DFT results

LuNiSi in Pnma by GGA-PBE => average volume per atom 16.1 Å³ per atom
SrPbRu2O6 in Pmn21 by HSE => calculated bandgap 0.00 eV
TiRh3 in Pm-3m by r²SCAN => near-Fermi-level density of states (DOS, window half-width ≈ 0.2 eV) 0.831 states/eV per atom, average Fermi velocity 4.317 10⁵ m/s
cubic AlAs, [001], [110] shear strain component = +3% by HSE06@PBE => calculated bandgap 2.00 eV [lab value: unstrained AlAs (zinc blende, F-43m): band gap = 2.15 eV (300 K, indirect)]
VHfZrNbO8 in I-4 by AM05 => magnetic moment 0.17 μ_B/atom
Mn2IrCo in C2/m, at a pressure of 2.5 GPa by GGA-PBEsol (remark: not the ground state) => magnetic moment 0.21 μ_B/atom
CaHf2W2S6 in P4/mmm by PET-OMAD-S (machine-learned potential) => average volume per atom 18.9 Å³ per atom
Hf3VS8 in P-3m1, -2% isotropic strain within the (0001) plane by rVV10 => unit-cell edge length a 3.526 Å, lattice parameter c 23.38 Å, ρ 5.560 g/cm^3, mean NN distance 2.514 Å, distance from hafnium to the closest atom in its first coordination shell 2.539 Å, maximum first-shell bond length around hafnium 2.539 Å
GaAlN2 in C2/m by r²SCAN => low-frequency dielectric constant 28.9
HfZrO4 in P-4m2, +3.6% biaxial strain in (001), no Poisson relaxation by GGA-PBE (remark: without LO-TO splitting) => highest optical phonon frequency at Γ 588 cm-1
CsCd13 in Fm-3c by GGA-PBEsol => ρ 8.087 g/cm^3, mean NN distance 2.956 Å, unit-cell edge length a 13.78 Å, avg. NN distance at the Cs site (24 neighbors) 3.998 Å [lab value: a = 13.92 Å]
NaInSnO4 in Pmc21 by GGA-PBE (remark: doubtful) => directional harmonic mean hole mass ⟨1/mh*⟩⁻¹ 3.552 m_e
Sc2AlN3 in I4/mmm by r²SCAN0 => calculated bandgap 2.40 eV
V2RuFe in P4/mmm, -0.8% isotropic strain within the (100) plane by RPBE => magnetic moment 0.32 μ_B/atom
Fe4Co2PtNi in Amm2 by GGA-PBE => magnetic moment 1.91 μ_B/atom
CuIn3 in Immm by r²SCAN+rVV10 (remark: doubtful: it includes the strain energy of another functional's geometry) => ΔEf 0.04 eV per atom
rock-salt SrTe in Fm-3m, -0.8% biaxial strain in the (001) plane by GGA-PBE => calculated direct band gap 2.777 eV [lab value: unstrained SrTe (Fm-3m): smallest direct gap = 3.6 eV (optical spectroscopy)]
SnSi4Ge5 in Imm2, +1% isotropic strain within the (001) plane by PET-OMAD-S (machine-learned potential) => E(ε) − E(0) 1.501 meV atom⁻¹, half-trace of the in-plane stress tensor (compression negative) 1.048 GPa
ScInAlN3 in I4mm by mBJ (remark: doubtful) => CBM effective mass 0.47 m_e
Pb5Se2Te3 in C2/m, -0.5% biaxial strain in the (001) plane by LDA (remark: doubtful: the gap is so narrow that the bands may be inverted) => directional harmonic mean hole mass ⟨1/mh*⟩⁻¹ 0.071 m_e
GaAlO3 in R3 by GGA-PBE => ΔEf -2.41 eV per atom
In5GaSe6, 2D sheet by HSE06@PBE => calculated direct band gap 2.265 eV
TiCo in Pm-3m, -1.5% isotropic strain within the (001) plane by MEAM (force field) (remark: not the ground state) => E(ε) − E(0) 5.533 meV atom⁻¹, half-trace of the in-plane stress tensor (compression negative) -4.644 GPa
corundum-type Cr2O3, ε_[0001] = -1.5%, uniaxial by GGA-PBEsol => average strain perpendicular to the loading direction 0.643 %
Mo3ReS6Se2 in Cm, -1.5% isotropic strain within the (100) plane by PBE+D3(BJ) => maximum first-shell bond length around rhenium 2.540 Å, lattice strain perpendicular to the (100) planes 0.682 %
SnSb2Te4, 2D sheet by HSE06@PBE => calculated bandgap 0.75 eV
Cd3Tl in R-3m by LAK => average volume per atom 28.2 Å³ per atom
SrPbTi2O6 in P4/mmm, +2.4% isotropic strain within the (001) plane by HSE => calculated bandgap 3.17 eV [lab value: Pb0.5Sr0.5TiO3 (alloy): optical gap = 3.55 eV (film)]
Li2TaPO6 in R3 by GGA-PBEsol => average volume per atom 8.9 Å³ per atom
cubic perovskite LaAlO3 by GW (G0W0@PBE) => calculated bandgap 4.68 eV [lab value: LaAlO3 (perovskite, R-3c): band gap = 5.6 eV]
Cd3Bi2 in Pn-3m by PW91 (remark: doubtful) => near-Fermi-level density of states (DOS, window half-width ≈ 0.2 eV) 0.400 states/eV per atom
Pb4AsTe2Br in P1, Cm configuration by LDA (remark: doubtful: it includes the strain energy of another functional's geometry) => energy relative to the C2/m ordering 0.393 meV atom⁻¹